DFT results

FeCoPd4Ni10 (C2/m), +1% uniaxial strain along [010], other dimensions held
functional: BEEF-vdW
DOS within ~0.4 eV of E$_F$: 1.237 states/eV per atom
spin polarization around the Fermi energy: -58.32 %
largest local spin magnetic moment μ$_{spin}$: 2.761 μ_B

Na2MnSnSe4 (#82), uniaxial strain ∥ [001]: -2.4%
functional: PET-OMat-S (machine-learned potential)
remark: doubtful: it relaxed to a cell whose proportions differ from the given one's by over 8%
cell volume per atom: 30 Å³/atom

triclinic C$_6$H$_4$FNO$_2$ (P$\bar{1}$, #2), under an applied pressure of 1.5 GPa
functional: HSE06+D3
computed lowest direct bandgap: 4.856 eV

tetragonal AgNa$_2$TlO$_2$ (I4/mmm, #139)
functional: GGA-PBEsol
remark: without LO-TO splitting
maximum zone-center phonon frequency (no LO-TO splitting): 479 cm⁻¹

tetragonal ZnFe$_2$Co (P4mm, #99)
functional: MVS
DOS within ~0.2 eV of E$_F$: 0.719 states/eV per atom
average band velocity magnitude at E$_F$: 2.862 10⁵ m/s
spin polarization around the Fermi energy: -61.49 %
largest local spin magnetic moment μ$_{spin}$: 2.853 μ_B

cubic Ge$_2$SiN$_4$ (Fd$\bar{3}$m, #227), (001) in-plane biaxial strain of -0.75%
functional: HSE06@PBE
computed lowest direct bandgap: 2.885 eV

ICl3 (P-1), at 1 GPa
functional: r2SCAN+D3(BJ)
cell volume per atom: 28 Å³/atom
experiment: ICl3 (P-1) at ambient pressure: volume 29.24 Å³/atom (123 K, diffraction)

orthorhombic AlBN$_2$ (Aem2, #39)
functional: rev-vdW-DF2
m$_h$* (harmonic average over directions): 1.000 mₑ

orthorhombic Co$_4$HfSc$_3$ (Pmmm, #47), (001) in-plane biaxial strain of +1.5%
functional: r²SCAN
computed energy gap: 0.0 eV

cubic CuBC$_4$N$_4$ (copper(I) tetracyanoborate) (P$\bar{4}$3m, #215), (110) in-plane biaxial strain of -2%
functional: DFT-LDA
computed energy gap: 3.3 eV

TcCuF6 (R-3), +1.5% biaxial strain in the (0001) plane
functional: r²SCAN
lattice strain perpendicular to the (0001) planes: -1.142 %

hexagonal GeBr$_2$ (germanium(II) bromide) (P6$_3$mc, #186)
functional: r2SCAN+rVV10
volumetric mass density: 4.425 g/cm^3
mean distance to the closest neighbouring atom: 2.812 Å
a-axis length: 3.988 Å
cell length c: 12.67 Å
average nearest-neighbor distance at the 3-coordinate Br site: 2.812 Å